PET-OMAD-S (machine-learned potential) predicts that CsNa2P (Pmmn) has a softest optical mode frequency at q = 0 (negative if unstable) of 41.49 cm^-1.
r2SCAN+D3(BJ)-ATM predicts that Sn3GeO8 (P-4m2) (-2% biaxial strain in the (110) plane) (remark: without LO-TO splitting) has a highest phonon wavenumber at q = 0 (without LO–TO splitting) of 808 cm^-1.
DFT (PBEsol) gives MoRh2Zn (P4/mmm) a N(E) within ~0.2 eV of E$_F$ of 0.572 states/eV per atom, a mean Fermi velocity ⟨v$_F$⟩ of 5.699 10⁵ m/s, a G$_{VRH}$ of 117.1 GPa, a Young's modulus (Voigt–Reuss–Hill average) of 301.6 GPa, a C$_{11}$ of 431.3 GPa and a C$_{12}$ of 119.5 GPa.
SevenNet-0 (machine-learned potential) gives hexagonal Ge1 Nb1 Pd1 (P6$_3$/mmc) (remark: without LO-TO splitting) a highest phonon wavenumber at q = 0 (without LO–TO splitting) of 200 cm^-1.
DFT (PBEsol) gives Ti2Nb3 (R-3m) a N(E) within ~0.2 eV of E$_F$ of 1.536 states/eV per atom, a G$_{VRH}$ of 38.15 GPa, a Young's modulus (Voigt–Reuss–Hill average) of 105.7 GPa, a C$_{11}$ of 208.0 GPa, a C$_{12}$ of 124.5 GPa and a C$_{13}$ of 131.9 GPa.
hybrid DFT (HSE06) predicts that trigonal Bi5 Ga4 In2 P1 (P3m1) has a theoretical min. direct gap of 0.217 eV.
PET-OMat-S (machine-learned potential) predicts that cubic Cd1 Rh1 Ru1 Sn1 (F-43m) has a G$_{VRH}$ of 65.89 GPa, a Young's modulus (Voigt–Reuss–Hill average) of 173.3 GPa, a C$_{11}$ of 228.4 GPa, a C$_{12}$ of 119.7 GPa, a C$_{44}$ of 74.92 GPa and a Poisson's ratio (Voigt–Reuss–Hill average) of 0.315.
rMS-RPBEl predicts that tetragonal Ag2 Cd1 Se4 Si1 (I-42m) (uniaxially strained by -0.5% along [001]) has an atomic volume of 26 Å3/atom.
MACE-MPA-0 (machine-learned potential) gives MgTiZn (P4/nmm) (remark: doubtful: it relaxed to a cell whose proportions differ from the given one's by over 8%) a softest optical mode frequency at q = 0 (negative if unstable) of 94.34 cm^-1.
DFT (r2SCAN) predicts that inverse spinel magnesium orthostannate (Imma) has a formation energy from the elements of -2.5 eV atom⁻¹.
PBEsol+D3 gives trigonal potassium aluminate (KAlO$_2$) (P-3m1) an atomic volume of 11 Å3/atom. Measurements on KAlO2 (Pbca) find a volume of 14.35 Å³/atom (diffraction).
DFT (r2SCAN) predicts that triclinic Ag1 Cl4 Cs2 I2 Li3 (P1) has an effective mass of electrons of 0.48 m₀.